Compound & Symmetry & Functional & Result & experiment \\
\hline
orthorhombic SnPbCdS3 & Pmn21 & GGA-PBEsol & arithmetic mean of the Voigt and Reuss shear moduli 20.11 GPa; Young's modulus (Voigt–Reuss–Hill average) 52.73 GPa; maximum zone-centre vibrational frequency of the computational cell 256.6 cm⁻¹; Pb2SnS3–Cd2SnS3 mixing energy (Pmmn endmembers as reference) 6.869 meV per atom; isotropic Poisson ratio (VRH) 0.311; longitudinal sound speed in the polycrystalline material 3.384 km s⁻¹ & - \\
rhombohedral RhRb2CsF6 & R-3 & LDA & arithmetic mean of the Voigt and Reuss shear moduli 5.95 GPa; Young's modulus (Voigt–Reuss–Hill average) 16.97 GPa; C11 66.04 GPa; C12 42.52 GPa; C13 25.60 GPa; C33 41.92 GPa & - \\
trigonal Al6P5As & P3m1 & GFN1-xTB (tight binding) & arithmetic mean of the Voigt and Reuss shear moduli 36.04 GPa; Young's modulus (Voigt–Reuss–Hill average) 92.11 GPa; C11 125.0 GPa; C12 45.22 GPa; C13 37.13 GPa; C33 133.1 GPa & - \\
HgSiN2 & I-42d & r²SCAN & arithmetic mean of the Voigt and Reuss shear moduli 86.45 GPa; Young's modulus (Voigt–Reuss–Hill average) 225.0 GPa; C11 289.1 GPa; C12 134.0 GPa; C13 151.3 GPa & - \\
trigonal AlSrCsI6 & P312 & GGA-PBEsol & arithmetic mean of the Voigt and Reuss shear moduli 2.62 GPa; Young's modulus (Voigt–Reuss–Hill average) 7.17 GPa; C11 16.80 GPa; C12 11.69 GPa; C13 7.01 GPa & - \\
tetragonal ZnNi3Ag2 & P4/mmm & PET-OMat-S (machine-learned potential) & arithmetic mean of the Voigt and Reuss shear moduli 37.34 GPa; Young's modulus (Voigt–Reuss–Hill average) 102.5 GPa; C11 174.4 GPa; C12 98.11 GPa; C13 131.0 GPa; C33 140.3 GPa & - \\
tetragonal ZnMgSe2 & I-42d & PET-OMAD-S (machine-learned potential) & arithmetic mean of the Voigt and Reuss shear moduli 19.22 GPa; Young's modulus (Voigt–Reuss–Hill average) 51.44 GPa; C11 69.61 GPa; C12 45.19 GPa; C13 45.36 GPa; C33 66.81 GPa & - \\
orthorhombic GaN & Cmc21 & r²SCAN & arithmetic mean of the Voigt and Reuss shear moduli 112.3 GPa; Young's modulus (Voigt–Reuss–Hill average) 282.6 GPa; isotropic Poisson ratio (VRH) 0.258; longitudinal sound speed in the polycrystalline material 7.526 km s⁻¹; polycrystalline transverse sound velocity 4.298 km s⁻¹; ΘD (elastic) 631.2 K & GaN (P63mc): shear modulus = 123 GPa (isotropic average of measured elastic constants), Young's modulus = 308 GPa (single crystal), longitudinal speed of sound = 7.8 km/s (from the single-crystal elastic constants), transverse speed of sound = 4.44 km/s (from the single-crystal elastic constants), Debye temperature = 600 K (298 K); GaN (wurtzite, P63mc): Poisson's ratio = 0.23 \\
LaAlSe2 & Pmn21 & PET-OMat-S (machine-learned potential) & arithmetic mean of the Voigt and Reuss shear moduli 33.86 GPa; Young's modulus (Voigt–Reuss–Hill average) 83.66 GPa; isotropic Poisson ratio (VRH) 0.235; longitudinal sound speed in the polycrystalline material 4.232 km s⁻¹; polycrystalline transverse sound velocity 2.489 km s⁻¹; ΘD (elastic) 282.4 K & - \\
monoclinic CdZn2MgTe4 & Pm & PET-OMat-S (machine-learned potential) & arithmetic mean of the Voigt and Reuss shear moduli 16.07 GPa; Young's modulus (Voigt–Reuss–Hill average) 42.11 GPa; maximum zone-centre vibrational frequency of the computational cell 255.0 cm⁻¹; MgZn3Te4–MgCd3Te4 mixing energy (Amm2 endmembers as reference) 8.221 meV per atom; isotropic Poisson ratio (VRH) 0.310; longitudinal sound speed in the polycrystalline material 3.427 km s⁻¹ & - \\
tetragonal InAgTiZr & P4mm & MACE-MPA-0 (machine-learned potential) & arithmetic mean of the Voigt and Reuss shear moduli 36.89 GPa; Young's modulus (Voigt–Reuss–Hill average) 97.60 GPa; C11 129.0 GPa; C12 63.07 GPa; C13 81.09 GPa; C33 118.8 GPa & - \\
Mn3WV8 & P-4m2 & SevenNet-0 (machine-learned potential) & arithmetic mean of the Voigt and Reuss shear moduli 48.52 GPa; Young's modulus (Voigt–Reuss–Hill average) 131.6 GPa; maximum zone-centre vibrational frequency of the computational cell 279.8 cm⁻¹; WV2–MnV2 mixing energy (Fd-3m endmembers as reference) -2.286 meV per atom; isotropic Poisson ratio (VRH) 0.356; longitudinal sound speed in the polycrystalline material 5.250 km s⁻¹ & - \\